HSE run on Ti2NiF9 [P-3m1] (remark: doubtful) finished: V/N = 15 Å³/atom
SCAN run on Y2As [P4/nmm, #129] finished: N(E) within ~0.2 eV of EF = 0.666 states/eV per atom
GGA-PBEsol run on RbAgC2 [P4/mmm] finished: bulk modulus K = 30 GPa
r²SCAN run on PuSb [P63/mmc, #194] (remark: without LO-TO splitting) finished: maximum zone-center phonon frequency (no LO-TO splitting) = 130 1/cm
r²SCAN run on Pd2Te [P63/mmc, #194] finished: N(E) within ~0.2 eV of EF = 0.592 states/eV per atom, polycrystalline shear modulus in the Voigt-Reuss-Hill approximation = 27.50 GPa, Young's modulus (Voigt–Reuss–Hill average) = 76.57 GPa, second-order elastic constant C11 = 144.9 GPa, second-order elastic constant C12 = 112.8 GPa, second-order elastic constant C13 = 101.7 GPa
rMS-RPBEl run on La2PdGa3 [Fmmm, #69] finished: N(E) within ~0.4 eV of EF = 0.763 states/eV per atom
HSE run on Sr3TeS6 [C2/m, #12] finished: formation enthalpy = -1.1 eV atom⁻¹
PBEsol0 run on CsNa2Cl3 [P-3m1, #164] finished: calculated VBM–CBM gap = 6.6 eV
HSE run on NbO2 [Fm-3m, #225] finished: V/N = 10 Å³/atom [experimental value: NbO2 (I41/a): volume 11.71 Å³/atom (diffraction)]
GGA-PBEsol run on Ga4PAsSb2 [Cm, #8], [001], [010] shear strain component = +4.5% finished: energy relative to the unstrained structure = 5.835 meV atom⁻¹, tangential stress = 1.686 GPa
DFT-LDA run on Ni2Pd4Cu3In3 [P3m1, #156] (remark: doubtful: it includes the strain energy of another functional's geometry) finished: formation enthalpy = -0.2 eV atom⁻¹
GGA-PBEsol run on δ-MoN [P63mc, #186], at 5 GPa finished: N(E) within ~0.4 eV of EF = 0.405 states/eV per atom
LAK run on Ga2Al3BAs6 [Cm, #8], +1.2% isotropic strain within the (010) plane finished: calculated direct band gap = 1.032 eV
HSE run on Pb5HgS4Se2 [P-6m2, #187] finished: ρ = 6.460 g cm⁻³, mean NN distance = 2.835 Å, length of lattice vector a = 5.053 Å, lattice parameter c = 17.70 Å, average of the 4 shortest interatomic distances from the Pb site = 2.906 Å
DSH run on Cs2GeCl5Br [I4mm, #107] finished: calculated direct band gap = 5.157 eV
SevenNet-0 (machine-learned potential) run on EuCo4P3 [P4/mmm, #123] finished: bulk modulus K = 109 GPa
GGA-PBEsol run on LuNi4Cu3O12 [Im-3, #204] finished: formation enthalpy = -1.1 eV atom⁻¹
GGA-PBEsol run on LaRuGa3 [I4mm, #107] finished: calculated VBM–CBM gap = 0.0 eV
rVV10 run on C5FeO5 [C2/c, #15], at 6 GPa (remark: doubtful) finished: hole effective mass (harmonic mean over directions) = 3.176 m₀
DFT-LDA run on Pd4SnSb [P4mm, #99] finished: formation enthalpy = -0.5 eV atom⁻¹
SevenNet-l3i5+D3(BJ) (machine-learned potential) run on NaBaHfNbO6 [F-43m, #216] finished: V/N = 14 Å³/atom
SG4 run on Ta4V5 [I4/mmm, #139] finished: formation enthalpy = 0.0 eV atom⁻¹
HLE17 run on W2V2S5Te3 [P3m1, #156] (remark: doubtful) finished: net magnetic moment μ = 0.0 μB per atom
r²SCAN run on WPd2Au [R-3m, #166] finished: ρ = 15.67 g cm⁻³, mean NN distance = 2.748 Å, length of lattice vector a = 2.807 Å, lattice parameter c = 27.65 Å, average of the 12 shortest interatomic distances from the W site = 2.768 Å
r²SCAN run on Ca6CTeCl6 [P4/mmm, #123] finished: formation enthalpy = -2.0 eV atom⁻¹
r²SCAN run on Sc4AsTe4 [I4/m] finished: V/N = 27 Å³/atom
GGA-PBEsol run on La6BiSbS6 [Cm, #8] finished: me* = 0.45 m₀
PET-OMat-S (machine-learned potential) run on Ti5Co3 [P4/mmm, #123], at 9 GPa finished: V/N = 13 Å³/atom
GGA-PBEsol run on V2C [I4/mcm] finished: formation enthalpy = -0.4 eV atom⁻¹ [experimental value: V2C (phase not stated): formation enthalpy -35.4 kcal/mol, or -0.512 eV/atom (298 K)]
r²SCAN run on Ca3ScAu4 [P4/mmm, #123], -3% isotropic strain within the (001) plane finished: length of lattice vector a = 3.420 Å, lattice parameter c = 14.90 Å, ρ = 9.078 g cm⁻³, mean NN distance = 3.010 Å, shortest Au–neighbor distance in the first coordination shell = 2.877 Å, longest Au–neighbour distance in the first coordination sphere = 3.168 Å
PET-OMAD-S (machine-learned potential) run on SrCaPtCuAl4 [P1, #1] finished: V/N = 20 Å³/atom
GGA-PBEsol run on In2CO [R-3m, #166], +0.8% isotropic strain within the (0001) plane finished: V/N = 15 Å³/atom